Crystal, Space group, Case, Method, Result, experiment
NbZr₂N₃, I4/mmm, +0.5% [001] uniaxial strain, vdW-DF2, density of states within about 0.2 eV of the Fermi level 0.411 states/eV per atom, -
ZrHfCo₄Si₄, Cmmm, under an applied pressure of 10 GPa, PW91, density of states within about 0.2 eV of the Fermi level 0.487 states/eV per atom, -
hcp Hf, -, -, DFT (r2SCAN), density of states within about 0.2 eV of the Fermi level 0.667 states/eV per atom; mean Fermi velocity 4.553 10⁵ m/s, -
NiCoGeSi, P4mm, biaxially strained by +3% in the (100) plane, WC, density of states within about 0.2 eV of the Fermi level 0.518 states/eV per atom; mean Fermi velocity 3.222 10⁵ m/s, -
CoNi3, R-3m, +3% biaxial strain in the (0001) plane, DFT (r2SCAN), density of states within about 0.2 eV of the Fermi level 1.177 states/eV per atom; mean Fermi velocity 3.119 10⁵ m/s; spin polarisation near the Fermi level -76.24 %; largest spin moment on one atom 1.924 μB, "unstrained CoNi3 (alloy, Fm-3m): ordered moment = 1.9 μB (for Co, neutron diffuse scattering)"
KCs, Pm-3m, "-3% equibiaxial strain in (001), other strain components zero", DFT (r2SCAN), "density of states within about 0.2 eV of the Fermi level 0.919 states/eV per atom; mean Fermi velocity 4.719 10⁵ m/s; energy relative to the unstrained cell 3.197 meV/atom; mean in-plane stress, positive in tension -0.161 GPa", -
Co₂FeTe₄, C2/m, under an applied pressure of 10 GPa, WC, density of states within about 0.2 eV of the Fermi level 0.671 states/eV per atom; spin polarisation near the Fermi level 0.29 %; largest spin moment on one atom 0.455 μB, -
perovskite MgCNi₃, -, under an applied pressure of 12 GPa, DFT (r2SCAN), density of states within about 0.2 eV of the Fermi level 0.817 states/eV per atom, -
Heusler MnCo2Si, Fm-3m, -, DFT (r2SCAN), density of states within about 0.2 eV of the Fermi level 0.260 states/eV per atom; mean Fermi velocity 6.204 10⁵ m/s; spin polarisation near the Fermi level 89.73 %; largest spin moment on one atom 3.249 μB, "ordered moment = 3.57 μB (Heusler, for Mn)"
MnCoGe, P63/mmc, +1% biaxial strain in the (0001) plane, DFT-LDA, density of states within about 0.2 eV of the Fermi level 0.726 states/eV per atom; spin polarisation near the Fermi level -7.77 %; largest spin moment on one atom 2.886 μB, "MnCoGe (hexagonal Ni2In-type, P63/mmc): ordered moment = 2.4 μB (for Mn, NMR)"
TiZrN₂, R-3m, biaxially strained by -0.8% in the (0001) plane, DFT (PBE), density of states within about 0.2 eV of the Fermi level 0.378 states/eV per atom, -
In, Im-3m, -, DFT (PBEsol), density of states within about 0.2 eV of the Fermi level 0.463 states/eV per atom; mean Fermi velocity 15.01 10⁵ m/s; elastic constant C11 41.00 GPa; elastic constant C12 43.46 GPa; elastic constant C44 10.57 GPa, -